DFT results

| Formula | Space group | Method | Result | lab value |
|---|---|---|---|---|
| BaAl4S7 | Pmn21 | G0W0@r²SCAN, before the exciton | calculated G0W0 band gap without excitonic effects 5.07 eV | - |
| CaMn2Ge2 | I4/mmm | r2SCAN meta-GGA | density ρ 5.18 g/cm³; energy relative to the most stable decomposition products -77 meV/atom; atomisation energy per atom 3.78 eV per atom; electronic density of states at the Fermi level N(EF) 0.24 per eV per atom | - |
| Li2CuW2O8 | P-1 | HSE06 hybrid DFT | calculated Eg (direct) 3.85 eV; density ρ 6.75 g/cm³; energy relative to the most stable decomposition products 5 meV/atom | - |
| α-gallium(III) fluoride | - | r2SCAN meta-GGA | compression modulus 43 GPa | bulk modulus 28 GPa (powder, angle-dispersive X-ray diffraction up to 10 GPa) |
| Be2BaP2 | #139 | LAK | formation energy from the elements -0.8 eV per atom | - |
| MgRbBr3 | #194 | HSE06 hybrid DFT | calculated band gap 5.2 eV | - |
| LiK2Sb | #63 | r²SCAN+rVV10 | G 9 GPa; Young modulus 24 GPa | - |
| ReTi2B2 | #127 | r2SCAN meta-GGA | G 203 GPa; Young modulus 484 GPa | - |
| AgCuGa2Se4 | I-4 | HSE06 hybrid DFT | magnetic moment per atom 0.0 Bohr magnetons per atom | - |
| half-Heusler PtScSb | - | r2SCAN meta-GGA | V/N 21 A^3/atom | - |
| ScAsTe | #62 | r²SCAN+rVV10 | magnetic moment per atom 0.0 Bohr magnetons per atom | - |
| Y6Sb5Te | #12 | r2SCAN meta-GGA | compression modulus 64 GPa | - |